Calculated properties

| Formula | Space group | System | Theory | Remark | Result | expt. |
|---|---|---|---|---|---|---|
| Zr3GeO8 | I-42m, No. 121 | +1% [100] uniaxial strain, lateral dimensions fixed | rigid-ion Morse (force field) | - | energy relative to the unstrained cell -16.15 meV/atom; uniaxial stress, positive in tension -3.542 GPa | - |
| TiCo2Pd | P4mm | - | DFT (PBE) | without LO-TO splitting | top optical phonon 241 cm⁻¹ | - |
| NiAs-type BiPt | - | - | DFT (PBEsol) | - | volume 23 Å³ per atom | volume = 22.13 Å³/atom (diffraction) |
| NiSi | Pmmn, No. 59 | (001)-plane biaxial strain: +3.6% | PW91 | - | density of states within about 0.2 eV of the Fermi level 0.306 states/eV per atom; mean Fermi velocity 5.515 10⁵ m/s; energy relative to the unstrained cell 28.39 meV/atom; mean in-plane stress, positive in tension 10.16 GPa | - |
| Pt3Cd | Pm-3m | - | RPBE+SOC | - | theoretical band gap 0.0 eV | - |
| NbTiS4 | - | nanosheet, constrained to the NbWS4 lattice | RPBE | - | largest spin moment on one atom 0.302 μB | - |
| LiAgIn2Te4 | I-4 | - | PBE0@PBE | - | theoretical band gap 2.2 eV | - |
| Sn3Sb4 | P63/m | - | DFT (PBE) | - | energy of formation 0.2 eV per atom | - |